Computed values

InGa2P2As (I-4m2), at 2 GPa / PBEsol / average volume per atom: 22.1 Å^3/atom
Ga2MgSiN4 (I-42m) / PET-OMAD-S+D3(BJ) (machine-learned potential) / average volume per atom: 10.8 Å^3/atom
In7N3As3Sb (Imm2), -2.4% [001] uniaxial strain / PET-OMAD-S (machine-learned potential) / average volume per atom: 22.5 Å^3/atom
SnRuHf (F-43m) / PET-OMat-S (machine-learned potential) / average volume per atom: 21.3 Å^3/atom
ZnMgSeTe (R3m) / PBEsol / average volume per atom: 27.2 Å^3/atom
GeS2O8 (C2/m) / r2SCAN+D3(BJ) / average volume per atom: 12.5 Å^3/atom
CsAuF4 (Immm) / r2SCAN / average volume per atom: 18.9 Å^3/atom
Pd2CuSn4 (R-3m), -0.8% biaxial strain in the (10-10) plane / HSE12 / average volume per atom: 20.5 Å^3/atom
fergusonite NbLaO4, +1.6% [001] uniaxial strain / WC / average volume per atom: 13.7 Å^3/atom; vs experimental value: unstrained NbLaO4 (C2/c): volume 13.95 Å³/atom (diffraction)
AuNi2Pt3 (P4/mmm), at 7.5 GPa / PBEsol / average volume per atom: 13.5 Å^3/atom
Zr2PdAl3 (R-3m) / r2SCAN-L / average volume per atom: 17.3 Å^3/atom
SnPb3O6 (R-3) / LDA / average volume per atom: 13.9 Å^3/atom
L12 Pd3Ti (Pm-3m), +0.75% (111) biaxial strain / r2SCAN / average volume per atom: 14.9 Å^3/atom; vs experimental value: unstrained Pd3Ti (Pm-3m): volume 13.94 Å³/atom (diffraction)
Nb (Fddd), -0.75% (010) biaxial strain / GFN1-xTB (tight binding) (remark: doubtful: it relaxed to a cell whose proportions differ from the given one's by over 8%) / average volume per atom: 19.7 Å^3/atom; vs experimental value: unstrained Nb (Im-3m): volume 18.07 Å³/atom (diffraction)
ReAlSn (I4mm) / r2SCAN / average volume per atom: 16.4 Å^3/atom
Ag4AuPd3Sc4 (Imm2) / HSEsol / average volume per atom: 17.4 Å^3/atom
low-pressure Mg3BN3, -1.5% [1-100] uniaxial strain / PBEsol / average volume per atom: 12.3 Å^3/atom; vs experimental value: unstrained Mg3BN3 (P63/mmc): volume 12.46 Å³/atom (diffraction)
AuAgCs6O2 (P-6m2) / r2SCAN+D4 / average volume per atom: 38.3 Å^3/atom
Ti2Ta2CN (P-3m1) / PBEsol / average volume per atom: 12.9 Å^3/atom
Sr4Te3 (R-3m) / r2SCAN+rVV10 / average volume per atom: 40.7 Å^3/atom
In2Ga2As2PSb (P2) / r2SCAN / average volume per atom: 26.4 Å^3/atom
AlInAgZr (Pmmm) / PET-MAD-S 1.6 (machine-learned potential) / average volume per atom: 19.0 Å^3/atom
HgLiCsF6 (P3m1) / r2SCAN (remark: doubtful: two programs disagree under PBEsol) / average volume per atom: 19.5 Å^3/atom
Ta2W (P-1) / r2SCAN / average volume per atom: 17.2 Å^3/atom